Simulation summary

We ran DFT (r2SCAN) on Bi₂CuAgO₄ (P6̄m2) (lattice fixed to that of Y₂CuAgO₄) and found that its theoretical lowest direct band-gap energy E_dir is 1.744 eV. When SnSiS₂Se₂ (C2/m) is calculated with HSE06+D3(BJ), the theoretical lowest direct band-gap energy E_dir is 1.554 eV. We ran hybrid DFT (HSE06) on GaGeP (P3m1) and found that its theoretical lowest direct band-gap energy E_dir is 1.588 eV and its median photon energy of the optical transitions is 4.763 eV. We ran hybrid DFT (HSE06) on Mg₃BN₃ (P4/mmm) ((100) biaxial strain, ε = -0.75%) and found that its theoretical lowest direct band-gap energy E_dir is 1.446 eV, its strain energy per atom is 1.416 meV per atom and its average of the two in-plane principal stresses (tension taken as positive) is -2.617 GPa. We ran hybrid DFT (HSE06) on Pb₂ZrSnO₆ (P4/mmm) and found that its theoretical lowest direct band-gap energy E_dir is 3.588 eV and its median photon energy of the optical transitions is 7.199 eV. We ran DFT (r2SCAN) on Rb2Sb2TeSe3 (P1) and found that its theoretical lowest direct band-gap energy E_dir is 1.637 eV. We ran PBEsol0 on ZrPt₂Se₆ (C2/m) (+2.4% (001) biaxial strain, out-of-plane dimension fixed) and found that its theoretical lowest direct band-gap energy E_dir is 1.920 eV. We ran HSE06+D3(BJ) on C₂₃H₁₂F₃NO₆Se₄ (P1̄) (lattice fixed to that of C₂₃H₁₂F₃NO₆S₄) and found that its theoretical lowest direct band-gap energy E_dir is 1.820 eV and its orientationally averaged effective hole mass (harmonic average) is 2.808 m₀. Experimentally, Li3Sb (Fm-3m) has a smallest direct gap of 3.1 eV (film, optical). When hexagonal Li3Sb (P63/mmc) (+1.2% biaxial strain in the (0001) plane) is calculated with rSCAN, the theoretical lowest direct band-gap energy E_dir is 2.251 eV. We ran DFT (r2SCAN) on ScNaV₂O₇ (C2) (lattice fixed to that of ScAgV₂O₇) and found that its theoretical lowest direct band-gap energy E_dir is 3.492 eV. We ran rev-vdW-DF2 on BiTeF (P6₃mc) and found that its theoretical lowest direct band-gap energy E_dir is 1.336 eV. We ran GW (G0W0@r2SCAN) on LiNaBi2Se4 (P2/m) and found that its theoretical lowest direct band-gap energy E_dir is 1.841 eV. We ran r2SCAN+D3(BJ) on InAlSe₃ (Cmc2₁) ((010) biaxial strain, ε = +1.5%) and found that its theoretical lowest direct band-gap energy E_dir is 1.518 eV. We ran DFT-PBEsol on PbZnSSe (P6₃mc) (lattice fixed to that of HgZnSSe) and found that its theoretical lowest direct band-gap energy E_dir is 0.629 eV. We ran hybrid DFT (HSE06) on InGaTe₃ (P6₁) and found that its theoretical lowest direct band-gap energy E_dir is 1.776 eV. When Sn3PbO8 (Pm) is calculated with WC, the theoretical lowest direct band-gap energy E_dir is 0.637 eV. When Ba₂LaTaO₆ (C2/m) (uniaxial [100] strain of +0.5%) is calculated with hybrid DFT (HSE06), the theoretical lowest direct band-gap energy E_dir is 5.170 eV. We ran r2SCAN+SOC on PdSnTeSe3 (P21) (+2% uniaxial strain along [010]) (remark: doubtful: the gap is so narrow that the bands may be crossed or inverted) and found that its theoretical lowest direct band-gap energy E_dir is 0.465 eV. When Ca₄SnSiO₈ (Cmmm) is calculated with hybrid DFT (HSE06) (remark: doubtful: two programs disagree under PBEsol), the theoretical lowest direct band-gap energy E_dir is 5.371 eV. We ran evGW@r2SCAN on Bi₃S₃O₂ (I4/mmm) (at 3 GPa) and found that its theoretical lowest direct band-gap energy E_dir is 0.719 eV. We ran HISS on B₃Al₅As₃P₅ (R3m) and found that its theoretical lowest direct band-gap energy E_dir is 1.777 eV. When Pd₂SeS₃ (P2₁) ((001) biaxial strain, ε = -1.6%) is calculated with OFR2, the theoretical lowest direct band-gap energy E_dir is 0.976 eV. We ran DFT (LDA) on RbSeO₂F (P2₁/m) and found that its theoretical lowest direct band-gap energy E_dir is 3.261 eV. When Si₃As₄ (P4̄3m) is calculated with PBE0, the theoretical lowest direct band-gap energy E_dir is 1.722 eV. When SrO (NaCl structure, Fm-3m) is measured, the smallest direct gap is 5.79 eV (2 K, at X). We ran hybrid DFT (HSE06) on CsCl-type SrO and found that its theoretical lowest direct band-gap energy E_dir is 4.363 eV and its orientationally averaged effective hole mass (harmonic average) is 0.738 m₀. When LiZn₂SbSe₄ (I4̄2m) is calculated with hybrid DFT (HSE06), the theoretical lowest direct band-gap energy E_dir is 1.870 eV. When Cu₄Cd₂SnSiS₂Se₆ (Cm) (uniaxial [001] strain of +3%) is calculated with DFT (r2SCAN), the theoretical lowest direct band-gap energy E_dir is 0.325 eV. We ran evGW@r2SCAN on ScGaCl₆ (C2) and found that its theoretical lowest direct band-gap energy E_dir is 7.470 eV and its median photon energy of the optical transitions is 13.28 eV. We ran hybrid DFT (HSE06) on Pb₂TiO₄ (I4/mmm) (at 3 GPa) and found that its theoretical lowest direct band-gap energy E_dir is 2.667 eV. We ran DD-RSH-CAM on CsKCa₂As₂ (P4mm) and found that its theoretical lowest direct band-gap energy E_dir is 2.562 eV and its median photon energy of the optical transitions is 4.853 eV. When CO₂ (P6₂22) is calculated with GW (G0W0@r2SCAN), the theoretical lowest direct band-gap energy E_dir is 9.820 eV. When GeHfO₃ (P4mm) is calculated with sX-LDA, the theoretical lowest direct band-gap energy E_dir is 3.433 eV and the median photon energy of the optical transitions is 7.595 eV.